Simulation summary

As measured, Co2MnSi (Fm-3m) has a saturation moment per atom of 1.268 μB (L2_1 full Heusler, 4 K, neutron diffraction). When Heusler Co2MnSi (Fm-3m) is calculated with B3LYP, the net magnetization is 1.3 μB/atom.
When Cs$_3$As (P6$_3$cm, no. 185) (based on the r²SCAN-rVV10 crystal structure) is calculated with HSE06, the calculated min. direct gap is 0.71 eV.
We ran LAK on MnCu$_6$La$_4$S$_{10}$ (P-1, no. 2) and found that its site-resolved spin magnetic moment of Mn is 4.42 Bohr magnetons.
In experiments on In2SrO4 (Pnma), the volume is 13.10 Å³/atom (diffraction). We ran AM05 on In$_2$SrO$_4$ (Pnma, no. 62) and found that its mean atomic volume is 13 Å^3/atom.
In experiments on Ba2GdNbO6 (I4/m), the static permittivity is 40 (Hakki-Coleman resonator). We ran PBE+D3 on Ba2GdNbO6 (I4/m) and found that its static dielectric constant is 50.
We ran revPBE on CdCl2-type MnCl$_2$ (remark: in its own antiferromagnetic order) and found that its net magnetization is 0.0 μB/atom.
We ran PBE on fcc Pt and found that its net magnetization is 0.0 μB/atom.
When V$_2$Ta Laves phase (Fd-3m, no. 227) is calculated with LDA, the net magnetization is 0.0 μB/atom.
Experiment gives ScNdO3 (Pnma) a = 5.776, b = 8.003, c = 5.576 Å (orthorhombic perovskite, Pnma setting, powder X-ray diffraction, on the paper's own axes). When orthorhombic perovskite ScNdO$_3$ is calculated with PBE, the lattice parameter along the a axis is 5.829 Å, the b-axis length is 8.077 Å and the lattice constant c is 5.604 Å.
When Ba3Ho2P4S16 (Pbcn) is calculated with AM05 (remark: 4f levels left out), the calculated bandgap is 2.4 eV.
When ReK$_2$H$_9$ (P-62m, no. 189) is calculated with r²SCAN0, the calculated bandgap is 7.5 eV.
Experiment gives La3S4 (I-43d) a formation enthalpy of -401 kcal/mol (298 K). When Th3P4-type La$_3$S$_4$ is calculated with r²SCAN+D3, the formation energy per atom is -2.5 eV per atom.
We ran PBEsol on CdSmCsSe$_3$ (Cmcm, no. 63) and found that its formation energy per atom is -1.4 eV per atom.
When Sr2InNbO6 (P21/c) is calculated with LDA (remark: of the electrons alone, at long wavelengths), the refr. index is 2.18 and the linear birefringence is 0.0119.
Experiment gives RbBr (Fm-3m) a C44 of 3.8 GPa (295 K). When B1 RbBr is calculated with HSE06+D3, the elastic stiffness coefficient c$_{33}$ is 41.6 GPa, the elastic stiffness coefficient c$_{44}$ is 3.4 GPa and the elastic stiffness coefficient c$_{66}$ is 3.4 GPa.
As measured, Mn2BaP2 (I4/mmm) has a volume of 21.29 Å³/atom (diffraction). When Mn$_2$BaP$_2$ (I4/mmm, no. 139) is calculated with BEEF-vdW, the mean atomic volume is 21 Å^3/atom.
When alpha-B$_6$O is calculated with RPBE, the elastic stiffness coefficient c$_{33}$ is 446 GPa, the elastic stiffness coefficient c$_{44}$ is 176 GPa and the elastic stiffness coefficient c$_{66}$ is 225 GPa.
In the lab, Mn2Sb (P4/nmm) shows an ordered moment of 2.13 μB (Cu2Sb type, for Mn, site M(I)). When Cu2Sb-type Mn$_2$Sb is calculated with PBE, the site-resolved spin magnetic moment of Mn is 3.35 Bohr magnetons.
Measurements on W2YbLiO8 (P2/c) find a volume of 11.82 Å³/atom (diffraction). When W$_2$YbLiO$_8$ (P2/c, no. 13) is calculated with PBE+U, the mean atomic volume is 12 Å^3/atom.
We ran BLYP on rhombohedral CsGeBr3 (R3m) (remark: it relaxed far from the starting structure) and found that its mean atomic volume is 46 Å^3/atom.
In the lab, Fe3Si (Fm-3m) shows a Debye temperature of 477 K. We ran revTPSS on D03 Fe$_3$Si and found that its longitudinal sound speed is 7.18 km s⁻¹, its shear wave velocity is 3.91 km s⁻¹ and its T$_D$ is 581 K.
In experiments on Sn2BaS5 (Pccn), the volume is 25.21 Å³/atom (293 K, diffraction). When Sn$_2$BaS$_5$ (Pccn, no. 56) is calculated with optB88-vdW, the mean atomic volume is 26 Å^3/atom.
When n = 2 Ruddlesden–Popper Ti$_2$Sr$_3$O$_7$ is calculated with SCAN, the calculated min. direct gap is 2.65 eV.
Experimentally, ZnO (P63mc) has a C33 of 210.9 GPa (zincite, single crystal, 298 K), a C44 of 42 GPa (wurtzite) and a C66 of 44.6 GPa (wurtzite). When wurtzite ZnO (P6$_3$mc, no. 186) is calculated with LDA, the elastic stiffness coefficient c$_{33}$ is 239 GPa, the elastic stiffness coefficient c$_{44}$ is 37.9 GPa and the elastic stiffness coefficient c$_{66}$ is 41.8 GPa.